Calculated properties

[SCAN] distorted rutile molybdenum dioxide: volume = 10.9 Å³ per atom [lab value: volume = 10.83 Å³/atom (diffraction)]
[DFT-HSE06] Ce3 Ga3 Ge2 O10 S3 [P6̄2c, hexagonal]: theoretical band gap = 3.13 eV
[DFT-r2SCAN] rubidium tetrachloroaurate (RbAuCl₄) [C2/c, monoclinic]: theoretical band gap = 2.20 eV [lab value: optical gap = 2.37 eV (layered ABX4 type, monoclinic, powder absorption spectroscopy)]
[revPBE+D3] NaCl-type lithium bromide: electronic permittivity = 3.54 [lab value: electronic permittivity = 3.161]
[DFT-PBEsol] EuBiW2O9 [Pnma]: net moment = 0.46 μB per atom
[DFT-HSE06] Cd1 Ge2 Na2 S6 [Cc, monoclinic]: energy of formation = -0.77 eV per atom
[B3LYP, Reuss's bound, as under hydrostatic pressure] zircon-type lutetium phosphate: bulk modulus = 142 GPa [lab value: bulk modulus = 184 GPa (powder, high-pressure X-ray diffraction)]
[an optimally tuned hybrid with spin-orbit coupling] enargite-type copper thiophosphate, geometry: r2SCAN: theoretical band gap = 2.36 eV
[revPBE] β-manganese sulfide [F4̄3m, cubic] (remark: in its own antiferromagnetic order): net moment = 0.00 μB per atom
[G0W0@HSE06] Bi1 Cd1 Cl1 O2 [P2₁/m, monoclinic], geometry optimized at the r²SCAN+rVV10 level: theoretical band gap = 4.95 eV
[HSEsol, Reuss's bound, as under hydrostatic pressure] smithsonite (ZnCO3) [R-3c]: bulk modulus = 135 GPa [lab value: bulk modulus = 124 GPa (compression equation of state)]
[revPBE+D3] clinopyroxene calcium magnesium metasilicate: elastic constant C33 = 259 GPa, elastic constant C44 = 78.8 GPa, elastic constant C66 = 76.5 GPa
[DFT-PBE] orthorhombic calcium zirconate [Pnma, orthorhombic]: bulk modulus = 150 GPa [lab value: bulk modulus = 154 GPa (high-pressure diffraction)]
[B3LYP] Cu1 Mn1 O2 [C2/m, monoclinic]: isotropic shear modulus = 45.9 GPa, isotropic Young's modulus = 120 GPa, isotropic Poisson's ratio = 0.309, elastic constant C11 = 93.7 GPa, elastic constant C12 = 47.9 GPa, elastic constant C13 = 55.8 GPa
[vdW-DF3-opt2] chalcopyrite zinc silicon phosphide: elastic constant C33 = 136 GPa, elastic constant C44 = 70.9 GPa, elastic constant C66 = 69.0 GPa
[B3LYP] ZnSO₄·7H₂O [P2₁2₁2₁, orthorhombic]: isotropic shear modulus = 11.6 GPa, isotropic Young's modulus = 29.8 GPa, isotropic Poisson's ratio = 0.291, elastic constant C11 = 37.6 GPa, elastic constant C12 = 18.4 GPa, elastic constant C13 = 16.9 GPa
[RPA] dolomite calcium magnesium carbonate, geometry: r2SCAN (remark: Reuss's bound; only a stand-in for this quantity): bulk modulus = 96 GPa [lab value: bulk modulus = 90.7 GPa (dolomite, powder, K0' = 4, high-pressure X-ray diffraction)]
[optB88-vdW] cubic perovskite rubidium calcium fluoride: elastic constant C33 = 118 GPa, elastic constant C44 = 21.0 GPa, elastic constant C66 = 21.0 GPa
[BLYP] β-potassium sulfate (remark: the highest polar mode's): TO phonon at Γ = 1065 cm⁻¹
[DFT-HSE06] Ge3 Mo5 [P6₃/mcm, hexagonal]: lattice constant a = 7.400 Å, lattice constant c = 5.084 Å
[B3LYP] delafossite LaCuO₂: theoretical least direct gap = 4.50 eV
[DFT-r2SCAN] rhenium tetraboride (ReB₄) [P6₃/mmc, hexagonal]: elastic constant C33 = 1059 GPa, elastic constant C44 = 191 GPa, elastic constant C66 = 238 GPa
[RPBE] rhombohedral potassium iodate [R3m, rhombohedral] (remark: it relaxed far from the starting structure; of the electrons alone, at long wavelengths): refractive index = 1.67, birefringence = 0.107 [lab value: KIO3 (P1): refractive index = 1.8343 (at 589 nm, greatest principal value)]
[PBE0] Au2 K2 S4 Sn1 [P1̄, triclinic] (remark: it relaxed far from the starting structure): theoretical band gap = 3.83 eV [lab value: band gap = 2.75 eV (triclinic)]
[DFT-r2SCAN] full-Heusler Ni₂MnSn: energy of formation = -0.23 eV per atom [lab value: formation enthalpy = -118.8 kJ/mol, or -0.3078 eV/atom (298 K, direct reaction calorimetry)]
[G0W0@r2SCAN, plus r2SCAN's shift by spin-orbit coupling] Cs2 Sb1 [Pnma, orthorhombic], geometry optimized at the r²SCAN+rVV10 level: theoretical band gap = 1.15 eV
[PBE+D3] KInS2 [C2/c]: energy of formation = -1.00 eV per atom
[DFT-HSE06] Cr2 K3 P3 S12 [P2₁/c, monoclinic] (remark: it relaxed far from the starting structure): theoretical least direct gap = 3.09 eV
[G0W0@HSE06] platinum(II) sulfide (PtS) [P4₂/mmc, tetragonal], geometry: r2SCAN: theoretical band gap = 1.78 eV [lab value: band gap = 1.4 eV (powder, diffuse reflectance)]
[optB88-vdW] rock salt dysprosium arsenide: lattice constant a = 5.800 Å [lab value: a = 5.794 Å (NaCl type)]
[optB88-vdW] alpha-beryllium sulfate: lattice constant a = 4.451 Å, lattice constant c = 6.960 Å [lab value: a = 4.493, c = 6.894 Å (tetragonal)]
[AM05] Nb1 Rh3 [Pm3̄m, cubic]: volume = 14.1 Å³ per atom [lab value: volume = 14.34 Å³/atom (diffraction)]